Pd12CuSn3 in P4/mmm, neutral Pd vacancy (site 3 of 5), 32-atom cell; DFT-PBEsol; N(E) within ~0.4 eV of E_F: 0.689 states/eV per atom
YPtP in P-6m2, hexagonal, Sc atom occupying an Y lattice site (Sc_Y), 1 in 12; DFT (LDA); N(E) within ~0.4 eV of E_F: 0.401 states/eV per atom
Ge6TeSe5 in Cm, monoclinic; DFT-PBEsol; heat of formation: -0.22 eV per atom
BeZn2SSe2(100) surface in Imm2, orthorhombic, 5.7 Å film; DFT-HSE06; EA: 3.53 eV
Mg2C in Fm-3m, (111) surface, 15.7 Å film; DFT-r2SCAN; E_surf: 0.97 J m⁻²
ScZrRuCo(110) surface in F-43m, cubic, 6.7 Å film; BEEF-vdW (remark: doubtful); N(E) within ~0.2 eV of E_F: 1.003 states/eV per atom
cadmium dichloride (CdCl2) in R-3m, rhombohedral, sheet, 2 layers; vdW-DF-cx; EA: 4.27 eV
TiRh5(100) surface in Cmmm, orthorhombic, 7.6 Å film; PET-OMAD-S (machine-learned potential); E_surf: 2.54 J m⁻²
VAgAl2 in P4/mmm, tetragonal; OFR2; N(E) within ~0.4 eV of E_F: 0.448 states/eV per atom
TaVB3 in Cmcm, orthorhombic; OFR2; N(E) within ~0.2 eV of E_F: 0.333 states/eV per atom
InBr3 in C2/m; rev-vdW-DF2; cell volume per atom: 31.3 Å^3/atom [experiment: volume 30.33 Å³/atom (diffraction)]
CaRh2GaGe in I4mm, tetragonal; DFT-r2SCAN; a: 4.190 Å; c lattice constant: 10.24 Å; calculated density: 7.170 g cm⁻³; mean NN distance: 2.591 Å; closest atom–atom distance: 2.419 Å
ZrNbV2Ge2 in P4mm, tetragonal, Cr atom occupying a Nb lattice site (Cr_Nb), 1 in 4; mBEEF (remark: doubtful: it includes the strain energy of another functional's geometry); ΔE_sub: 1.56 eV
Mg6RhAg2 in P-3m1, trigonal; r²SCAN+SOC; heat of formation: -0.19 eV per atom
trilithium tantalate (Li3TaO4) in C2/m, monoclinic; optB88-vdW; calculated widest DOS gap near the Fermi level E_F: 2.707 eV; calculated energy separation between the highest filled and lowest empty states: 2.707 eV [experiment: Li3TaO4 (alloy, Fm-3m): band gap 4.65 eV]
HfZrTaSe6 in P3m1, trigonal, Cl atom occupying a Se lattice site (Cl_Se) (site 2 of 6), 1 in 24; r²SCAN+D3(BJ); N(E) within ~0.4 eV of E_F: 0.337 states/eV per atom
NiCuAl2 in R3m, (11-20) surface, 8.2 Å film; r²SCAN+rVV10; work function: 4.35 eV
WFePt2 in I4/mmm; MS-B86bl; magnetic moment: 0.55 μB per atom
VZnHgGa in Pmmm; PET-OMat-S (machine-learned potential); Hill-averaged shear modulus G_H: 41.82 GPa; Young's modulus E in the Hill approximation: 111.2 GPa; VZn2Ga–VHg2Ga mixing energy (P4/mmm endmembers as reference): 14.70 meV/atom; Poisson's ratio (Voigt–Reuss–Hill average): 0.330; longitudinal sound speed in the polycrystalline material: 4.080 km/s; transverse elastic wave velocity in the polycrystal: 2.058 km/s
CdI2-type hafnium(IV) selenide, Re atom occupying a Hf lattice site (Re_Hf), 1 in 18; r²SCAN+rVV10; calculated widest DOS gap near the Fermi level E_F: 0.618 eV; calculated energy separation between the highest filled and lowest empty states: 0.618 eV [experiment: undoped HfSe2 (CdI2 type, P-3m1): band gap 1.13 eV (indirect, optical absorption)]
YTeO in Cmce, orthorhombic; DFT-PBEsol; N(E) within ~0.4 eV of E_F: 0.218 states/eV per atom
HfFeGe(001) surface in I4/mmm, tetragonal, 13.1 Å film; BEEF-vdW; magnetic moment: 0.63 μB per atom
YScInN3(100) surface in P4/nmm, tetragonal, 8.3 Å film; DFT-HSE06 (remark: doubtful: it includes the strain energy of another functional's geometry); E_surf: 2.26 J m⁻²
YSc2Cu in Cmcm, orthorhombic, neutral Sc antisite on the Y site (Sc_Y), 32-atom cell; DFT-r2SCAN; maximum displacement of a host atom from its unrelaxed position: 0.095 Å
YRh2Bi2(010) surface in Pmmn, orthorhombic, 7.1 Å film; rev-vdW-DF2; N(E) within ~0.2 eV of E_F: 0.754 states/eV per atom
LaYAsSb(11-20) surface in R3m, rhombohedral, 4.3 Å film; DFT-HSE06 (remark: doubtful: it includes the strain energy of another functional's geometry); E_surf: 0.90 J m⁻²
InAl3P2Sb2 in Cm, monoclinic; rSCAN; CBM effective mass: 0.14 m_0
Y6MoSb2(10-10) surface in P-62m, hexagonal, 14.0 Å film; DFT-r2SCAN; work function: 2.87 eV
CaPt3P in Pm, monoclinic, neutral Pt vacancy (V_Pt) (9-fold site), 30-atom cell; DFT-r2SCAN; N(E) within ~0.4 eV of E_F: 0.425 states/eV per atom
CrPdAs in Pnma; MACE-MPA-0 (machine-learned potential) (remark: without LO-TO splitting); top zone-centre optical mode: 239 cm^-1
MgV4O8 in Pm, monoclinic; DFT-PBEsol (remark: doubtful: the average over energy may be far from the value at the Fermi level itself, and can even change the other way); spin polarization around the Fermi energy: 90.43 %
La2Hf2O5Se2 in I4/mmm; DFT-HSE06; cell volume per atom: 18.5 Å^3/atom